Calculated properties

When TlAgTe in P4/nmm is calculated with r2SCAN+SOC (remark: doubtful: it includes the strain energy of another functional's geometry), the ΔH_f is -0.21 eV per atom. In experiments on TlAgTe (Pnma), the formation enthalpy is -63.59 kJ/mol (298 K, EMF).

When Mo2Sn3Si in Fmm2 is calculated with PBEsol, the ΔH_f is -0.01 eV per atom.

We ran rev-vdW-DF2 on ordered Mg0.4Hg0.6S in R-3m and found that its ΔH_f is -0.66 eV per atom.

We ran r2SCAN on Co8Pd in I4/mmm and found that its ΔH_f is 0.01 eV per atom.